Q: What does r2SCAN meta-GGA give for magnesium metavanadate [C2/c]?
A: The static relative permittivity is 8.3.

Q: What does r2SCAN+U and HSE06 give for Ca2V3O8 [C2/m]?
A: The static relative permittivity is 20.7.

Task: estimate the r2SCAN meta-GGA result for SnAl4O7 [Pmn21].
Answer: static relative permittivity 7.1

Task: estimate the r2SCAN meta-GGA result for lanthanum pyrosilicate [P21/c].
Answer: static relative permittivity 11.3

Q: What does r2SCAN and r2SCAN+rVV10 give for Rb2As3 [Fmmm]?
A: The static relative permittivity is 7.7.

Task: estimate the r2SCAN meta-GGA result for tritin tetraoxide [Pbam].
Answer: static relative permittivity 15.3

Task: estimate the r2SCAN+U and HSE06 result for WMoF6 [R-3].
Answer: static relative permittivity 4.8

Q: What does r2SCAN and r2SCAN+rVV10 give for niobium oxide trifluoride [Cmcm]?
A: The static relative permittivity is 61.3.

Q: What does r2SCAN meta-GGA give for V2AgTlO6 [C2/c]?
A: The static relative permittivity is 11.0.

Q: What does r2SCAN and r2SCAN+rVV10 give for AuSbS2 [C2/c]?
A: The static relative permittivity is 10.6.

Q: What does r2SCAN and r2SCAN+rVV10 give for CrBa5N5 [C2/m]?
A: The static relative permittivity is 22.1.

Task: estimate the r2SCAN meta-GGA result for ZnO [P63mc].
Answer: static relative permittivity 9.2
As measured, ZnO (hexagonal, P63mc) has a static permittivity of 7.9 (300 K).

Q: What does r2SCAN+U and HSE06 give for Fe2Rb4O5 [C2/c]?
A: The static relative permittivity is 8.9.

Q: What does r2SCAN meta-GGA give for Mg3Sr4F14 [P-62m]?
A: The static relative permittivity is 10.0.

Task: estimate the r2SCAN meta-GGA result for trisodium niobate [C2/m].
Answer: static relative permittivity 13.2

Q: What does r2SCAN meta-GGA give for RhAuSe2 [R-3m]?
A: The static relative permittivity is 14.6.

Task: estimate the r2SCAN and r2SCAN+rVV10 result for DyCsSiS4 [P212121].
Answer: static relative permittivity 8.9

Task: estimate the r2SCAN meta-GGA result for WCa2BaN4 [Pmn21].
Answer: static relative permittivity 10.9

Task: estimate the r2SCAN meta-GGA result for Lu5Y11O24 [P1].
Answer: static relative permittivity 12.8

Task: estimate the r2SCAN meta-GGA result for LaCN2Cl [P21/m].
Answer: static relative permittivity 13.8

Task: estimate the r2SCAN meta-GGA result for BiLaO2S [P21/m].
Answer: static relative permittivity 28.1

Q: What does r2SCAN meta-GGA give for WZn3N4 [I-42m]?
A: The static relative permittivity is 12.6.

Task: estimate the r2SCAN+U and HSE06 result for Fe3(BO3)2 [Pnnm].
Answer: static relative permittivity 9.9

Task: estimate the r2SCAN meta-GGA result for phase III nitrate of potash.
Answer: static relative permittivity 4.4
In experiments on KNO3 (Pnma), the static permittivity is 4.37 (powder, 293 K, radio-frequency dielectric measurement).